cubic NiAs₂ was studied in LDA, where its ΔH_f equals -0.31 eV atom⁻¹.

Within PBE+U, Mn2NbVO7 (space group Ima2) is found to have a calculated k-mesh bandgap (can be wider than the actual bandgap, values under 0.1 eV given as 0) of 0.91 eV.

trigonal lanthanum aluminum oxide (LaAlO₃) (space group P3m1) was studied in LDA, where its calculated band-gap energy equals 2.49 eV. When LaAlO3 (perovskite) is measured, the band gap is 5.6 eV (d-state bandgap).

Within RPBE, monoclinic Co-Au-Cu compound CoAu₂Cu (space group C2/m) is found to have a cell volume per atom of 15.6 Å^3/atom.

Within r2SCAN, SiO2 (space group C2/c) (-0.75% uniaxial strain along [100]) is found to have a calculated direct band gap of 6.447 eV. As measured, unstrained SiO2 (P42/mnm) has an optical gap of 8.75 eV (single crystal, 290 K, optical absorption threshold).

Within PBEsol, rhombohedral ordered Cd₀.₂₅Zn₀.₇₅S₀.₂₅Se₀.₇₅ (space group R3m) is found to have an average electron effective mass of 0.09 m_e.

cubic tin selenide (SnSe₂) (space group Fd-3m) (at the lattice parameters of SnS₂) was studied in PBEsol+SOC, where its N(E) within ~0.4 eV of E_F equals 0.228 states/eV per atom.

A sheet of InCl was studied in PBE, where its electron affinity χ equals 2.45 eV.